Computed values

Crystal  Space group  Case  Method  Remark  Result  measured
SnTeS4  P-3m1  -  r²SCAN+rVV10  -  shear modulus 20 GPa; Young's modulus 51 GPa  -
Sr2Ga3Si4  I4/mmm  -  DFT-r2SCAN  -  net moment 0.00 μB/atom  -
FeMoO3  R-3  -  r²SCAN+U  -  energy of formation -1.78 eV/atom  -
Sc2S3  R-3  -  DFT-HSE06  -  calculated least direct gap 2.84 eV  Sc2S3 (Fddd): band gap = 2.8 eV
Sr2WO5  P21/c  -  DFT-r2SCAN  -  volume 13.8 Å³/atom  -
NiMnO3  Pnnm  -  r²SCAN+U  -  net moment 0.00 μB/atom  NiMnO3 (R-3): saturation moment per atom = 0.088 μB (298 K, room temperature, not ground state)
W3Al8(112) surface  C2/m  -  DFT-r2SCAN  -  work function 4.37 eV  -
RuNbO5  P21/c  -  r²SCAN+rVV10  -  density 5.79 g/cm³; energy above competing phases 28 meV/atom; cohesive energy 5.93 eV/atom  -
TlCu3Ti2S5(110) surface  Cmcm  -  DFT-r2SCAN  -  surface energy 0.41 J/m2  -
Pt3RhO5  P-3m1  -  DFT-r2SCAN  -  density 11.56 g/cm³; energy above competing phases 130 meV/atom; cohesive energy 4.60 eV/atom; states at Fermi level 0.29 per eV per atom  -
Co3O4  Fd-3m  -  r²SCAN+U  -  shear modulus 89 GPa; Young's modulus 235 GPa  shear modulus = 83.7 GPa (polycrystal, 295 K, resonant ultrasound spectroscopy), Young's modulus = 219 GPa (polycrystal, 295 K, resonant ultrasound spectroscopy)
Zr3NbMo4N8(10-1) surface  Pm  -  DFT-r2SCAN  -  surface energy 2.06 J/m2  -
MoNi2Cu  Pmmm  -  DFT-r2SCAN  -  energy of formation 0.01 eV/atom  -
Cu5AuSn2  Pmm2  -  DFT-r2SCAN  -  volume 15.0 Å³/atom  -
Cu2ZrO4  R-3m  -  DFT-r2SCAN  -  volume 12.6 Å³/atom  -
CeNiAl4  Cmcm  -  DFT-r2SCAN  -  density 4.80 g/cm³; energy above competing phases 1 meV/atom; cohesive energy 4.39 eV/atom; states at Fermi level 0.53 per eV per atom  -
Ni3(AsO4)2  R-3m  -  r²SCAN+U  -  bulk modulus 161 GPa  -
Re(NH3)2O(OH)2·2H2O  P21/c  -  r²SCAN+rVV10  -  net moment 0.00 μB/atom  -
Re3HSe4(130) surface  C2/m  -  r²SCAN+rVV10  -  surface energy 0.49 J/m2  -
La(TeO2)(SO4)  P-421m  -  r²SCAN+rVV10  -  volume 15.3 Å³/atom  -
ZrNbFe4  F-43m  double counting: fixed, bands: r2scan, kelvin: 600  r²SCAN+DMFT at 600 K with a fixed double counting, paramagnetic  -  paramagnet's gap by DMFT 0.0 eV; paramagnet's largest lasting local moment along one axis by DMFT 0.76 μB; largest instantaneous local moment along one axis by DMFT 1.97 μB  -
Ag4MnSO3  P-3m1  -  r²SCAN+rVV10  the magnetic order is undecided  net moment 0.00 μB/atom  -
La2NbO4  I-4m2  -  DFT-r2SCAN  -  calculated band gap 0.00 eV  -
HgInSe  R-3m  -  r²SCAN+rVV10  -  net moment 0.00 μB/atom  -
Cu2Mn3Se4(110) surface  P-43m  -  DFT-r2SCAN  -  surface energy 0.46 J/m2  -
MnPdPt(100) surface  Pm  -  DFT-r2SCAN  -  surface energy 1.87 J/m2  -
V3O4  Fdd2  -  DFT-r2SCAN  -  spin polarisation of a current along its best direction 14 %; largest altermagnetic splitting 0.18 eV; mean altermagnetic splitting 0.023 eV  -
CaHfO  Cm  -  DFT-r2SCAN  -  largest atomic moment 0.20 μB; magnetisation 0.00 T; size of the spin polarisation at Fermi level 0.00 %; lead of parallel spins over the best other order -8 meV per magnetic atom  -
AgZn2GaS4  Pmn21  -  DFT-HSE06  -  calculated band gap 2.90 eV  -
2H-germanium  -  -  HSEsol  -  calculated least direct gap 0.39 eV; density 5.40 g/cm³; energy above competing phases 16 meV/atom  Ge (diamond type, Fd-3m): density = 5.35 g/cm³
ScAlCO  P63mc  -  DFT-r2SCAN  -  density 3.58 g/cm³; energy above competing phases -36 meV/atom; cohesive energy 6.45 eV/atom  -
CoPaO4  I41/amd  -  DFT-r2SCAN  -  net moment 0.00 μB/atom  -